Simulation summary

| compound | space group | system | method | remark | maximum zone-center phonon frequency (no LO-TO splitting) [cm^-1] | experiment |
|---|---|---|---|---|---|---|
| KLu2NbO6 | R3 | - | PBEsol | without LO-TO splitting | 689 | - |
| Al3Ni | #47 | - | EAM (force field) | doubtful: it relaxed to a cell whose proportions differ from the given one's by over 8%; without LO-TO splitting | 294 | - |
| Ag4GaInZn2 | #65 | +1.5% strain along [001], no Poisson relaxation | PBEsol | without LO-TO splitting | 172 | - |
| LiIrS2 | R-3m | - | PBEsol | without LO-TO splitting | 339 | - |
| AgCd2AlTe4 | I-42m | at 4.5 GPa | PBEsol | without LO-TO splitting | 332 | - |
| Be2P4SiSn | #82 | under biaxial strain of +1% in the (001) plane | r2SCAN | without LO-TO splitting | 587 | - |
| inverse Heusler CoFe2Si | #216 | under biaxial strain of +0.75% in the (001) plane | HISS | doubtful: the run may have ended in a false, metastable or unconverged electronic or spin state; without LO-TO splitting | 308 | - |
| Ga2TaBiO8 | Cmmm | - | r2SCAN | without LO-TO splitting | 819 | - |
| CNNb2Ta2 | #156 | - | PET-MAD-S 1.6 (machine-learned potential) | without LO-TO splitting | 596 | - |
| Au3Ge | #221 | - | vdW-DF3-opt2 | without LO-TO splitting | 123 | - |
| P4ScY2Zr | #10 | - | PBEsol | without LO-TO splitting | 345 | - |
| AgAu2Zn | #123 | under 12 GPa pressure | BLYP | doubtful: it relaxed to a cell whose proportions differ from the given one's by over 8%; without LO-TO splitting | 193 | - |
| ZnTl2 | I4/mcm | on the lattice of ZnIn2 | PET-OMat-S (machine-learned potential) | without LO-TO splitting | 171 | - |
| LiTi2 | #139 | - | PET-OMAD-S (machine-learned potential) | without LO-TO splitting | 328 | - |
| B2 CoGa | #221 | under 9 GPa pressure | r2SCAN | without LO-TO splitting | 267 | - |
| GeSe5Zn4 | #79 | - | HSEsol | without LO-TO splitting | 204 | - |
| Cu2NiSc3 | #65 | under 8 GPa pressure | CHGNet 0.3.0 (machine-learned potential) | without LO-TO splitting | 202 | - |
| In2Mg3Zn | #123 | - | PBEsol | without LO-TO splitting | 207 | - |
| rock-salt ScSe | #225 | under biaxial strain of +2% in the (001) plane | HSE12s | without LO-TO splitting | 261 | - |
| OSiTi2 | #160 | - | MACE-MPA-0 (machine-learned potential) | doubtful: it relaxed to a cell whose proportions differ from the given one's by over 8%; without LO-TO splitting | 347 | - |
| Pb6S5 | C2/m | +2% biaxial strain in the (001) plane | PET-OMAD-S (machine-learned potential) | without LO-TO splitting | 220 | - |
| HfZrCo2As2 | P-4m2 | on the lattice of HfZrIr2As2 | PET-OMat-S (machine-learned potential) | without LO-TO splitting | 205 | - |
| Ag2CsKS4Zr | #3 | under biaxial strain of -1.2% in the (010) plane | r2SCAN | without LO-TO splitting | 374 | - |
| NZr2 | #141 | (001)-plane biaxial strain: +4.5%, cell clamped out of plane | r2SCAN | without LO-TO splitting | 496 | - |
| Al3BP4 | #160 | - | PET-MAD-S 1.6 (machine-learned potential) | without LO-TO splitting | 705 | - |
| cubic HgTe | #216 | under 4 GPa pressure | PBEsol | without LO-TO splitting | 129 | HgTe (zinc blende, F-43m): highest zone-centre phonon 116 cm⁻¹ (film, 1.5 K, resonant Raman scattering) |
| BrI2La | #63 | under biaxial strain of -3% in the (010) plane | rVV10 | without LO-TO splitting | 164 | - |
| Cd2InNaSSe3 | #8 | - | MACE-MPA-0+D3(BJ) (machine-learned potential) | without LO-TO splitting | 294 | - |
| BaF2Sr | #166 | under biaxial strain of +3% in the (0001) plane | HSE12s | without LO-TO splitting | 282 | - |
| Be7MgS5Se3 | #156 | - | r2SCAN | without LO-TO splitting | 636 | - |
| rutile SnO2 | P42/mnm | -3% uniaxial strain along [001] | MACE-MPA-0 (machine-learned potential) | without LO-TO splitting | 713 | unstrained SnO2 (P42/mnm): highest zone-centre phonon 781 cm⁻¹ (Raman) |
| Ga2TeSSe | Cc | - | PBEsol | without LO-TO splitting | 350 | - |